## titanium aluminum tantalum carbide (TiAlTa2C4) (P2/m)
r2SCAN-L results
density of electronic states g(E) within roughly 0.4 eV on either side of the Fermi level: 0.222 states/eV per atom

## A15 Nb3Ir, substitutional Cd impurity at the Nb site (CdNb), 1 in every 24 substituted
r2SCAN+SOC results
density of electronic states g(E) within roughly 0.4 eV on either side of the Fermi level: 0.646 states/eV per atom

## YSc2Pd4In (R-3m), (10-10) surface, 5.4 Å film
hybrid DFT (HSE06) results
vacuum work function: 3.45 eV

## Br1 Ca2 Fe1 O3 (P4/nmm), atomically thin sheet, 2L
rVV10 results
remark: not the ground state
net spin moment: 0.60 Bohr magnetons per atom

## A-type Pu2O3
LDA+U results
largest local magnetic moment (spin contribution): 4.247 Bohr magnetons
lab value: ordered moment 0.6 μB (powder, for Pu, neutron diffraction below the Neel temperature of 19 K)

## Mo-Cr compound MoCr4 (I4/m), (101) surface plane, 10.6 Å slab
r2SCAN+rVV10 results
density of electronic states g(E) within roughly 0.2 eV on either side of the Fermi level: 0.906 states/eV per atom

## A15 Nb3Sn, substitutional As impurity at the Nb site (AsNb), 1 in every 24 substituted
hybrid DFT (HSE06) results
energy of substitution: -0.20 eV

## Ni-Al compound NiAl12 (Im-3)
r2SCAN+rVV10 results
cell volume per atom: 15.8 Å³ per atom

## TiNiSi-type YPdAl(001) surface, 11.5 Å slab
MS1 results
density of electronic states g(E) within roughly 0.2 eV on either side of the Fermi level: 0.677 states/eV per atom

## monoclinic BaIrO3 (C2/m)
DFT (r2SCAN) results
density of electronic states g(E) within roughly 0.4 eV on either side of the Fermi level: 0.349 states/eV per atom
spin polarization near the Fermi level: -37.83 %
largest local magnetic moment (spin contribution): 0.594 Bohr magnetons

## hexagonal-diamond Ge, substitutional Be (BeGe), Be doping level: 25%
DFT (r2SCAN) results
length of lattice vector a: 3.701 angstrom
cell parameter along the c axis: 6.804 angstrom
mean distance between the dopant and its 4 nearest neighbours: 2.330 angstrom
change in average atomic volume: -11.50 %

## hafnium zirconium gold germanide (HfZrAu2Ge4) (P4mm), neutral Au antisite on the Hf site (AuHf), 32-atom simulation cell, with respect to the elemental phases
DFT (r2SCAN) results
formation energy E_f: 3.21 eV

## V-Cr-Mo compound VCr5Mo (P21/m)
DFT (PBEsol) results
mass per unit volume: 8.042 g/cm^3
mean nearest-neighbor separation: 2.456 angstrom
length of lattice vector a: 6.285 angstrom
b: 4.077 angstrom
cell parameter along the c axis: 7.073 angstrom
∠(a, c) of the conventional cell: 112.0 degrees

## Mo-Rh-Zn compound Mo4Rh5Zn (P4/mmm)
DFT (r2SCAN) results
heat of formation: -0.24 eV per atom

## GeSi6C (R3m)
PET-OMat-S (machine-learned potential) results
cell volume per atom: 18.4 Å³ per atom

## lanthanum bismuth oxide (La3BiO3) (C2/m), substitutional Hf impurity at the La site (HfLa) (site 1 of 3), 1 in every 18 substituted
DD-RSH-CAM results
calculated largest eigenvalue gap in the neighborhood of the Fermi level: 0.832 eV
calculated HOMO-LUMO energy gap ΔEHL: 0.832 eV
net spin magnetization integrated over the cell: 1 Bohr magnetons
largest local magnetic moment (spin contribution): 0.064 Bohr magnetons